Simulation summary

Compound & Space group & Case & Theory & Remark & Result & experimental value \\
\hline
trigonal LN & - & - & DFT-PBE & - & volume 10.9 Å³ per atom & volume = 10.61 Å³/atom (293 K, diffraction) \\
lead bismuth telluride PbBi$_2$Te$_4$ & - & atomically thin sheet, bilayer, parallel stacking, Te over Te & rev-vdW-DF2 & - & lattice constant a 4.437 Å; mean nearest-neighbour distance 3.141 Å; out-of-plane distance between the outermost atoms 26.68 Å; distance between the centres of the two layers 15.28 Å & - \\
BiSbSe$_2$Te & - & atomically thin sheet & DFT (LDA) & - & electron affinity (EA) 5.01 eV & - \\
tungsten sulfoselenide (WSeS) & R3m & (4+4) SL & vdW-DF-cx & - & calculated band-gap energy 0.62 eV & WSeS (P3m1): optical gap = 1.89 eV (film, 1 layer, 4 K, reflectance contrast and photoluminescence) \\
sodium germanate (Na$_2$GeO$_3$) & Cmc2$_1$ & - & DFT-PBE & doubtful: it includes the strain energy of another functional's geometry & formation enthalpy -1.74 eV atom⁻¹ & - \\
MoSe2 & - & sheet & HSE06@PBE & - & calculated band-gap energy 2.11 eV & - \\
HfTiCN & C2/m & (1+1) SL & DFT (LDA) & - & N(E) within ~0.4 eV of E$_F$ 0.305 states/eV per atom & - \\
Pb$_2$SSeSn$_2$Te$_2$ & Pm, #6 & (1+1) SL & MACE-MPA-0 (machine-learned potential) & - & formation enthalpy -0.42 eV atom⁻¹ & - \\
intermetallic TiRuPtCu & Pmmm & - & optB86b-vdW & doubtful & N(E) within ~0.4 eV of E$_F$ 0.703 states/eV per atom & - \\
rubidium niobate (RbNbO$_3$) & P4mm & - & BLYP & doubtful & hole effective mass m$_h$* harmonically averaged over directions 1.681 m₀ & - \\
MnFeS$_2$O$_8$ & C2/m & (1+1) SL & MACE-MPA-0 (machine-learned potential) & - & volume 12.8 Å³ per atom & - \\
Ti$_4$Ta$_2$AlCrC$_4$ & P$\bar{6}$m2 & (1+1) SL & PET-OMat-S (machine-learned potential) & - & formation enthalpy -0.63 eV atom⁻¹ & - \\